Simulation summary

Formula & Space group & System & Method & Remark & Result & experimental value \\
\hline
RbAuS$_2$ & Cmcm & - & TPSS & - & cell volume per atom 36 Å³ per atom & - \\
HfZrSe10 & Amm2 & -3.6% biaxial strain in the (001) plane & PET-OMat-S+D3(BJ) (machine-learned potential) & - & cell volume per atom 24 Å³ per atom & - \\
La$_4$Ti$_3$O$_{12}$ & R$\bar{3}$ & under 6 GPa & PET-OMat-S+D3(BJ) (machine-learned potential) & - & cell volume per atom 12 Å³ per atom & La4Ti3O12 (R-3) at ambient pressure: volume = 12.33 Å³/atom (diffraction) \\
Mn5Co6Si & Immm & +1.5% biaxial strain in the (001) plane & PBEsol & - & magnetic moment 1.7 μB/atom & - \\
A-La$_2$O$_3$ & - & +4.5% [1$\bar{1}$00]/[0001] shear strain & HSE06+BSE & doubtful & E$_b$^exc of the direct-exciton ground state 0.481 eV; n at 589 nm including e–h interaction 2.205 & unstrained La2O3 (P-3m1): refractive index = 2.03 (at 589 nm, only one index listed) \\
Cd$_3$SSe$_2$ & P3m1 & - & PBEsol & - & enthalpy of formation -0.6 eV per atom & - \\
Ba$_4$AsCl$_5$ & Immm & - & LDA & - & calculated bandgap 1.3 eV & - \\
YMnRh$_2$ & P4/mmm & - & PBEsol & - & density of states within about 0.2 eV of the Fermi energy 0.550 states/eV per atom; mean magnitude of the group velocity on the Fermi surface 3.887 10⁵ m/s; degree of spin polarisation around E$_F$ 33.89 %; shear modulus (VRH average) 54.82 GPa; Hill Young's modulus E$_H$ 146.1 GPa; C$_{11}$ 215.8 GPa & - \\
Ta$_4$OsFe$_3$ & P4/mmm & - & r2SCAN+rVV10 & - & magnetic moment 0.5 μB/atom & - \\
Sr3Mg2P4 & C2/m & on the lattice of Sr3Mg2As4 & vdW-DF3-opt1 & - & calculated bandgap 0.0 eV & - \\
ScAl$_6$GaN$_8$ & P3m1 & - & LDA & - & enthalpy of formation -1.6 eV per atom & - \\
Li$_9$BiSb$_2$ & Immm & (001) biaxial strain, ε$_∥$ = +1.5%, ε$_⊥$ = 0 & r²SCAN & doubtful & CBM effective mass 0.35 m0 & - \\
Hf$_2$B$_3$C & Imm2 & uniaxial strain ∥ [010]: -3% & PBEsol & - & cell volume per atom 9 Å³ per atom & - \\
InS & Pnnm & uniaxial strain ∥ [001]: +0.5% & r2SCAN50 & - & calculated bandgap 4.8 eV & unstrained InS (Pnnm): band gap = 1.9 eV (single crystal, 300 K, optical measurements) \\
AuBi & Cmmm & using the AuIn cell parameters & PBEsol & - & average distance from each atom to its closest neighbor 2.970 angstrom; avg. NN distance at the Bi site (12 neighbors) 3.067 angstrom & - \\
Cd2Al3GaS8 & C2 & - & PBEsol & - & enthalpy of formation -0.9 eV per atom & - \\
K$_6$H$_2$ClF$_3$ & Cm & - & PBEsol & - & softest optical mode frequency at q = 0 (negative if unstable) 59.99 cm-1; ⟨ε$_∞$⟩ 2.350; polarization-averaged long-wavelength refractive index 1.533 & - \\
La$_4$Y$_2$C$_3$Se$_3$ & C2/m & - & r²SCAN & - & enthalpy of formation -1.3 eV per atom & - \\
half-Heusler HfPtPb & - & - & AM05 & - & C$_{44}$ 64.24 GPa; Hill-averaged Poisson ratio 0.317; polycrystalline P-wave velocity 3.880 km s⁻¹; polycrystalline transverse sound velocity 2.010 km s⁻¹; Debye temperature from elastic constants 239.4 K & - \\
Ga3Al3N4P2 & P3m1 & -1.5% uniaxial strain along [11-20] & PET-OMat-S (machine-learned potential) & - & elastic strain energy 1.839 meV atom⁻¹; σ (uniaxial, tension positive) -2.774 GPa & - \\
Sn5SSe4 & C2/m & - & SevenNet-0 (machine-learned potential) & without LO-TO splitting & top zone-centre optical mode 168 cm-1 & - \\
Mg$_2$Cu$_3$SbO$_6$ & R$\bar{3}$c & -2.4% biaxial strain parallel to (10$\bar{1}$0) & N12-SX & - & calculated minimum direct band gap 2.719 eV & - \\
SmMn$_2$Ge$_2$ & I4/mmm & - & SevenNet-0 (machine-learned potential) & - & enthalpy of formation -0.5 eV per atom & - \\
VNi & Pm$\bar{3}$m & - & HSE06 & doubtful: the cell is unstable against strain in DFT & C$_{11}$ 159.8 GPa; C$_{12}$ 379.9 GPa; C$_{44}$ -24.08 GPa & - \\
Cu$_5$Pb & C2/m & - & RPA@r2SCAN & - & enthalpy of formation 0.1 eV per atom & - \\
Ti$_2$CoPd$_3$Ge$_3$ & Amm2 & - & SevenNet-l3i5 (machine-learned potential) & - & enthalpy of formation -0.5 eV per atom & - \\
MnCo$_4$Ga$_5$ & P4/mmm & - & PET-OMat-S (machine-learned potential) & - & cell volume per atom 12 Å³ per atom & - \\
Ni$_4$Ru$_3$Al & Pmmm & +1.5% biaxial strain parallel to (001) & PBEsol & - & density of states within about 0.2 eV of the Fermi energy 1.201 states/eV per atom; elastic strain energy 4.993 meV atom⁻¹; ⟨σ$_∥$⟩ (tension positive) 4.301 GPa & - \\
FeCoAl$_4$O$_8$ & F$\bar{4}$3m & - & MACE-MPA-0 (machine-learned potential) & not the ground state & cell volume per atom 10 Å³ per atom & - \\
C$_4$Br$_2$F$_6$Te & C2/c & - & HSE06+D3 & - & smallest first-neighbour distance of fluorine 1.307 angstrom; maximum distance from F to its first-shell neighbors 1.337 angstrom & - \\
CrFe$_5$Al$_2$ & I4/mmm & uniaxial strain ∥ [001]: -2.4% & PBEsol & - & cell volume per atom 11 Å³ per atom & - \\
CrSiO3 & Pmma & on the lattice of ZnSiO3 & HSE06 & - & magnetic moment 0.8 μB/atom & - \\